Calculated properties

[PBE+D3(BJ)] ordered Zr0.5Ti0.5NI (Pmm2), -1.6% uniaxial strain along [100]: volume per atom = 21.9 Å³/atom
[PBE] SrSbO3 (Pm-3m): E_form = -1.90 eV atom⁻¹
[PBE] CdSc2PbO6 (P-6m2): density ρ = 5.963 g cm⁻³, mean distance to the closest neighbouring atom = 2.121 Å, cell parameter a = 3.617 Å, c lattice constant = 12.42 Å, average distance from the Cd site to its 5 nearest neighbors = 2.208 Å
[SevenNet-0 (machine-learned potential)] Mg6Se5Te (P3m1) (remark: without LO-TO splitting): top zone-centre optical mode = 291 cm-1
[r²SCAN+rVV10] Mn4SeTe3 (P4mm), -0.5% biaxial strain in the (001) plane: magnetization M = 0.00 μ_B/atom
[r2SCAN] SnPbSe2 (R-3m), -3.6% biaxial strain in the (10-10) plane: elastic strain energy = 20.70 meV atom⁻¹, mean in-plane stress σ_∥ (positive = tensile) = -3.341 GPa
[MACE-MPA-0 (machine-learned potential)] BaPbO2 (P4/mmm): E_form = -1.84 eV atom⁻¹
[PBEsol] ScBiFe2O6 (R3), +1.5% biaxial strain in the (0001) plane: magnetization M = 0.60 μ_B/atom
[r2SCAN] CuIn2SnO6 (P-6m2): average DOS within approximately ±0.2 eV of the Fermi level = 0.096 states/eV per atom, spin polarisation of the electronic states near the Fermi level = -50.81 %, maximum local spin moment = 0.708 μB
[LDA] Co6TiSiGe5 (P6mm), +0.75% uniaxial strain along [0001]: magnetization M = 0.00 μ_B/atom
[r2SCAN] Sc4In3N7 (R-3m), R-3m order with 29% unlike pairs (remark: doubtful: it includes the strain energy of another functional's geometry): ΔE relative to the R3m configuration = 0.409 meV atom⁻¹
[SevenNet-l3i5 (machine-learned potential)] titanium dioxide (Pnma): volume per atom = 17.1 Å³/atom; vs lab value: TiO2 (P42/mnm): volume 10.39 Å³/atom (diffraction)
[PET-OMat-S (machine-learned potential)] PtNiSi2 (Pmc21), -1.5% biaxial strain in the (001) plane: volume per atom = 13.5 Å³/atom
[EAM (force field)] CuMg (Pm-3m), +0.75% shear strain between [001] and [110] (remark: without LO-TO splitting): top zone-centre optical mode = 265 cm-1
[PET-OMat-S (machine-learned potential)] WSMoO9 (P2/m): Hill-averaged shear modulus G_H = 118.7 GPa, Young's modulus E in the Hill approximation = 283.5 GPa
[rev-vdW-DF2] zinc-blende InSb (F-43m), +2.4% uniaxial strain along [111], other dimensions held: computed band gap = 0.00 eV; vs lab value: unstrained InSb (sphalerite, F-43m): band gap 0.17 eV (300 K, direct)
[HSE06@PBE] zinc telluride: computed E_g (direct) = 1.897 eV; vs lab value: band gap 2.3 eV (bulk)
[r²SCAN+D3(BJ)] ordered InP0.75As0.25 (Cm): harmonic average of the effective mass of holes over crystal directions = 0.141 m_e, Hill-averaged shear modulus G_H = 33.00 GPa, Young's modulus E in the Hill approximation = 85.21 GPa, Hill-averaged Poisson ratio = 0.291, calculated Vickers hardness (empirical relation) = 4.984 GPa
[GW (G0W0 from PBE)] wurtzite AlSb (P63mc): computed E_g (direct) = 1.440 eV; vs lab value: AlSb (F-43m): smallest direct gap 2.22 eV (300 K, optical)
[LDA] ordered Sn0.5Ge0.5S1.5Se0.5 (P3m1) (remark: doubtful: it includes the strain energy of another functional's geometry): E_form = -0.43 eV atom⁻¹
[PBE] B2 LiAg: Hill-averaged Poisson ratio = 0.362
[LDA] anti-Ruddlesden-Popper Ba4Sb2O: elastic tensor component C33 = 74.75 GPa, elastic tensor component C44 = 17.09 GPa
[PBE] ordered W0.5Mo0.5Ge0.5Si1.5 (P4mm), +2% biaxial strain in the (001) plane: average DOS within approximately ±0.2 eV of the Fermi level = 0.111 states/eV per atom
[PBE0@PBE] KO3Br (R3m), +2.4% uniaxial strain along [1-100]: computed band gap = 6.30 eV